Compound  Space group  System  Method  Remark  Cell volume per atom [Å^3/atom]  experiment
HfZnF6  R-3  -  PET-MAD-S 1.6 (machine-learned potential)  -  14  -
LaAg2Si2  P4/mmm  -  LDA  -  19  LaAg2Si2 (I4/mmm): volume = 19.63 Å³/atom (diffraction)
SnInRh  Ima2  -  r²SCAN  -  20  -
SnCdLi2S3Se  Cm  -  PBEsol  -  23  -
GaIn3P3As  Pm  under 4 GPa pressure  N12-SX  -  23  -
PbGe9Si2  P3m1  -  PET-MAD-S 1.6 (machine-learned potential)  -  24  -
GaIn3As3Sb  Pm  under uniaxial strain of -1.5% in the [001] direction  HSE06  doubtful: the k-mesh, or the interpolation on it, may be too coarse  28  -
Mo2V5  R-3m  -  PET-OMat-S (machine-learned potential)  -  14  -
SrYZn  I4/mmm  -  PET-OMAD-S (machine-learned potential)  -  31  -
SnInMg2Sr  Fmm2  -  PBEsol  -  27  -
Pt2Se3S  P2/m  -  BEEF-vdW  doubtful: it relaxed to a cell whose proportions differ from the given one's by over 8%  24  -
CaRuAl2  P4/mmm  -  SOGGA11  -  19  -